Calculated properties

Ca2Ru4Ge2AsP in Amm2 | PET-MAD-S 1.6 (machine-learned potential) | polycrystalline shear wave velocity 2.897 km/s | Debye temperature from elastic constants 368.8 K
Zn2OS in I-42d | r2SCAN+D3(BJ) | formation energy from the elements -1.27 eV per atom
MgYSiGe2 in P3m1 | MACE-MPA-0 (machine-learned potential) | B0 52 GPa
Hf3Ni2Ga in P4/mmm | DFT (PBEsol) | near-Fermi-level density of states (DOS, window half-width ≈ 0.2 eV) 0.747 states/eV per atom | polycrystalline shear modulus in the Voigt-Reuss-Hill approximation 48.13 GPa | polycrystalline Young's modulus (Hill) 130.0 GPa | elastic constant C11 204.4 GPa | elastic constant C12 120.5 GPa | elastic constant C13 112.6 GPa
LuAlBr4Cl2 in C2 | r2SCAN0 (remark: doubtful: it includes the strain energy of another functional's geometry) | enthalpy of mixing ΔH_mix from the C2 end members LuAlCl6 and LuAlBr6 1.478 meV/atom
LiTlO2 in P3m1 | PET-OMAD-S (machine-learned potential) (remark: without LO-TO splitting) | maximum zone-center phonon frequency (no LO-TO splitting) 547 cm⁻¹
In3GaP3Bi in Pmm2 | DFT (PBEsol) | Debye temperature from elastic constants 238.9 K
TaTe2H in R3m | SCAN+rVV10 (remark: doubtful) | hole effective mass mh* harmonically averaged over directions 0.399 mₑ
TiPdCu in I4mm | RPA@r2SCAN | formation energy from the elements -0.46 eV per atom
Rb2NaLiSe2 in P-4m2 | DD-r2SCANH | calculated minimum direct band gap 4.284 eV
Ru2HfGe2 in I4/mmm | DFT (PBEsol) | formation energy from the elements -0.40 eV per atom
InScZnO4 in R3m | DFT (r2SCAN) | formation energy from the elements -2.45 eV per atom
pyrite palladium diselenide, +1.5% biaxial strain in the (001) plane | DFT (PBEsol) (remark: doubtful: the k-mesh, or the interpolation on it, may be too coarse) | minimum distance from Se to its nearest neighbors 2.451 Å
Na2Ca2AsP in P-4m2 | DFT (r2SCAN) | orientationally averaged electronic relative permittivity εr,∞ 5.539 | directionally averaged long-wavelength refractive index 2.353 | refractive index difference ne − no 0.001
C4O6 in P21/c | SevenNet-0+D3(BJ) (machine-learned potential) (remark: doubtful: it relaxed to a cell whose proportions differ from the given one's by over 8%) | formation energy from the elements -0.75 eV per atom
NbMo3 in Fm-3m | RPA@r2SCAN | formation energy from the elements -0.10 eV per atom
Ta2WNb2 in I4mm | DFT (PBEsol) | volume 17.1 A^3/atom
KCaAs in P4/nmm | DFT (PBEsol) | polycrystalline shear modulus in the Voigt-Reuss-Hill approximation 11.08 GPa | polycrystalline Young's modulus (Hill) 28.77 GPa | elastic constant C11 48.16 GPa | elastic constant C12 3.54 GPa | elastic constant C13 17.85 GPa
ScIn3GaN5 in R3m | MS2 | electron effective mass 0.09 mₑ
TiSe2Br2 in C2/m, on the lattice of ZrSe2Br2 | GW (G₀W₀@PBEsol) | calculated bandgap energy 1.78 eV
RuPdAs in P4/nmm | DFT (LDA) | volume 15.1 A^3/atom
HfTi2O in Cmmm | DFT (r2SCAN) (remark: without LO-TO splitting) | maximum zone-center phonon frequency (no LO-TO splitting) 543 cm⁻¹
Al6BAs7 in R3m | TASK | hole effective mass mh* harmonically averaged over directions 0.260 mₑ
Ga3Al3P2Sb4 in P3m1 | PET-MAD-S 1.6 (machine-learned potential) | formation energy from the elements -0.29 eV per atom
VIr3 in P6_3/mmc | hybrid DFT (HSE06) | volume 13.6 A^3/atom [experiment: VIr3 (Pm-3m): volume = 13.83 Å³/atom (diffraction)]
Co2PtAl3 in P4/mmm | hybrid DFT (HSE06) | volume 12.2 A^3/atom
Ni2AuGa in Fm-3m | BEEF-vdW | lowest optical phonon frequency at Γ (imaginary shown as negative) 142.3 cm⁻¹
Pt2Pd2Mg in Immm, on the lattice of Pt2Pd2Zn | DFT (r2SCAN) | lowest optical phonon frequency at Γ (imaginary shown as negative) 70.50 cm⁻¹
TiCuPtAl in F-43m | PET-OMat-S (machine-learned potential) | lowest optical phonon frequency at Γ (imaginary shown as negative) 88.92 cm⁻¹
HfTaN in P3m1 | TM | in-plane ρ0 × λ (⊥ c) 27.92 10⁻¹⁶ Ω m² | ρλ along the c-axis 20.36 10⁻¹⁶ Ω m²
MgSnN2 in I-42d, -2% uniaxial strain along [100] | DFT (LDA) | calculated bandgap energy 1.02 eV [experiment: unstrained MgSnN2 (alloy, Fm-3m): band gap = 2.3 eV]
PtS-type platinum(II) oxide | DFT (r2SCAN) | polycrystalline shear modulus in the Voigt-Reuss-Hill approximation 42.86 GPa | polycrystalline Young's modulus (Hill) 120.5 GPa | elastic constant C11 276.6 GPa | elastic constant C12 139.7 GPa | elastic constant C13 192.5 GPa | elastic constant C33 363.2 GPa